- ordered W0.5Mo0.5Co3 (P-6m2), (0001) plane strained biaxially by +1%: EAM (force field) energy relative to the unstrained cell 2.605 meV/atom, mean in-plane stress, positive in tension 3.335 GPa
- Ti2CdN2 (P4mm): LAK volume 17.3 Å³ per atom
- ordered In0.5Ga0.5Sb (P3m1): DFT-LDA volume 30.3 Å³ per atom
- Ni3Sn3Sb (Cm): GGA-PBE energy of formation -0.22 eV per atom
- HfGeN2 (P4/mmm): optB88-vdW elastic constant C13 106.1 GPa, elastic constant C33 360.7 GPa, elastic constant C44 58.83 GPa, Poisson's ratio (Hill average) 0.302, longitudinal speed of sound in a polycrystal 5.612 km/s, transverse speed of sound in a polycrystal 2.987 km/s
- HfZrTi2Si8 (Amm2): GGA-PBEsol density of states within about 0.4 eV of the Fermi level 0.270 states/eV per atom
- Zn2AsI (P-6m2), P = 1 GPa: DFT-LDA density of states at the Fermi level 0.210 states/eV per atom, mean Fermi velocity 6.017 10⁵ m/s
- AsGaAlSb3 (Imm2): GGA-PBEsol density 5.161 g/cm³, mean distance to the nearest neighbour 2.675 Å, lattice constant a 4.494 Å, lattice constant b 4.931 Å, lattice constant c 15.59 Å, mean distance from the As site to its 4 nearest neighbours 2.664 Å
- Ba2LaTaO6 (R-3), (0001) plane strained biaxially by +1.5%: GGA-PBE computed band gap 3.55 eV
- Rb4Mg3NiF12 (Cmmm): r2SCAN meta-GGA net moment 0.10 μB per atom
- thorium dioxide (I4_1/amd): SevenNet-l3i5 (machine-learned potential) energy of formation -3.70 eV per atom [lab value: ThO2 (Fm-3m): formation enthalpy -1227.5 kJ/mol, or -4.2407 eV/atom]
- Fe2Pt3 (R-3m), FM: rev-vdW-DF2 net moment 1.27 μB per atom
- GaAl2N3 (Cm), ordered, space group Cm, 50% unlike pairs: PBEsol+D3 (remark: doubtful: it includes the strain energy of another functional's geometry) energy relative to the Cm order with 44% unlike pairs -2.063 meV/atom
- Sn3HfF10 (Pmmm), P = 12 GPa: GGA-PBE lattice constant a 3.655 Å, lattice constant b 6.484 Å, lattice constant c 7.351 Å, density 6.907 g/cm³, mean distance to the nearest neighbour 2.264 Å, shortest distance from Hf to its first shell of neighbours 2.048 Å
- Zr2Fe3Ge (P6_3/mmc), -3.6% biaxial strain in (0001), no Poisson relaxation: CHGNet 0.3.0 (machine-learned potential) energy relative to the unstrained cell 41.07 meV/atom, mean in-plane stress, positive in tension -13.12 GPa
- CrPSe4, freestanding sheet, +3% in-plane biaxial strain: GGA-PBEsol ionization potential 5.37 eV
- CsLaNb2O7 (P4/mmm), [100] axis strained uniaxially by -2%: GGA-PBE hole mass (harmonic mean over directions) 1.493 m_e, energy relative to the unstrained cell 4.249 meV/atom, uniaxial stress, positive in tension -4.024 GPa
- SnPbGe2P2As2 (Cm): PET-MAD-S 1.6 (machine-learned potential) volume 22.0 Å³ per atom
- rock-salt barium telluride (Fm-3m), [001] axis strained uniaxially by -1.2%: PBEsol+SOC computed band gap 1.19 eV
- Pd2SeTe (P-6m2), -1% biaxial strain in the (11-20) plane: GGA-PBE density of states within about 0.2 eV of the Fermi level 0.548 states/eV per atom, energy relative to the unstrained cell 1.018 meV/atom, mean in-plane stress, positive in tension -0.829 GPa
- ordered SnS0.5Se1.5 (P3m1), (0001) plane strained biaxially by +2%: PBE+D3(BJ) computed smallest direct gap 0.505 eV
- HgZnSTe (P3m1): Stillinger-Weber (force field) (remark: without LO-TO splitting) top optical phonon 415 cm⁻¹
- ordered In0.25Ga0.75P (P3m1): PBE+D3 computed smallest direct gap 0.801 eV
- Co4NiSi10 (Immm): GGA-PBEsol longest distance from Si to its first shell of neighbours 2.685 Å
- Al4Te2SeS (Pm): r2SCAN+D3(BJ) computed band gap 1.78 eV
- ordered In0.75Ga0.25Te, freestanding sheet: GLLB-SC computed smallest direct gap 2.177 eV
- platinum dibismuthide (P-3m1), P-3m1 symmetry prior to optimization: GGA-PBE volume 28.0 Å³ per atom [lab value: PtBi2 (Pa-3): volume 25.09 Å³/atom (diffraction)]
- Au3Bi3In2Sn (P3m1): SevenNet-0 (machine-learned potential) elastic constant C44 8.33 GPa
- Ba2SnPbO6 (Fm-3m): MACE-MPA-0+D3(BJ) (machine-learned potential) energy of formation -2.19 eV per atom
- PbBi2SnO6 (R32), P = 5 GPa: PBE0@PBE computed band gap 2.15 eV
- cesium bromide (Fm-3m), at the lattice parameters of RbBr: DFT-LDA computed smallest direct gap 4.677 eV [lab value: unstrained CsBr (Pm-3m): band gap 7.3 eV]
- WSSe (P-6m2), ordered, space group P-6m2, 7% unlike pairs: PET-OMAD-S+D3(BJ) (machine-learned potential) volume 17.6 Å³ per atom